First-principles data

When Fe₃PdPtNi₇ (space group Pmmm) is calculated with r2SCAN+rVV10, the atomic volume is 11.6 Å3/atom.

When Ca₂Ir₂Al (space group Immm) is calculated with r2SCAN meta-GGA, the atomic volume is 20.5 Å3/atom.

We ran GGA-PBEsol on Pd₅SnPb (space group P4/mmm) (-0.5% [001] uniaxial strain) and found that its atomic volume is 17.5 Å3/atom.

We ran PET-MAD-S 1.6 (machine-learned potential) on Na₄CsH₅ (space group R3̄m) and found that its atomic volume is 17.0 Å3/atom.

When Xe (space group Fm3̄m) is calculated with r2SCAN+D3(BJ), the atomic volume is 61.2 Å3/atom.

We ran r2SCAN+D3(BJ) on Sb₂STe₂ (space group Cm) (pressurized to 1.5 GPa) and found that its atomic volume is 28.4 Å3/atom.

In experiments on unstrained C12H10CuN12 (P-1), the volume is 10.92 Å³/atom (293 K, diffraction). We ran PET-OMat-S+D3(BJ) (machine-learned potential) on C₁₂H₁₀CuN₁₂ (space group P1̄) (-0.75% (001) biaxial strain) and found that its atomic volume is 10.8 Å3/atom.

When TiWPt₂Al₄ (space group Pmm2) (-3% (001) biaxial strain) is calculated with PET-MAD-S 1.6 (machine-learned potential), the atomic volume is 14.7 Å3/atom.

We ran r2SCAN meta-GGA on CdSc₄Sb₄Se (space group R3m) and found that its atomic volume is 34.5 Å3/atom.

We ran r2SCAN meta-GGA on AlGeSb (space group P3̄m1) and found that its atomic volume is 27.8 Å3/atom.

In experiments on unstrained CdSe (P63mc), the volume is 28.05 Å³/atom (diffraction). We ran optB88-vdW on wurtzite CdSe (space group P6₃mc) (+1.2% [11̄00] uniaxial strain) and found that its atomic volume is 30.1 Å3/atom.

When Nb₂Ta₂S₇Te (space group Pm) is calculated with HSE06+D3(BJ), the atomic volume is 19.2 Å3/atom.

We ran PET-MAD-S 1.6 (machine-learned potential) on SnSi₄ (space group I4̄m2) and found that its atomic volume is 22.8 Å3/atom.

When SnP (space group P3̄m1) is calculated with DFT-LDA, the atomic volume is 23.5 Å3/atom.

When Rb₃TaTe₄ (space group I4̄3m) (+2.4% (001) biaxial strain) is calculated with r2SCAN meta-GGA, the atomic volume is 45.4 Å3/atom.

We ran r2SCAN meta-GGA on SmNiSi (space group I4₁md) and found that its atomic volume is 19.3 Å3/atom.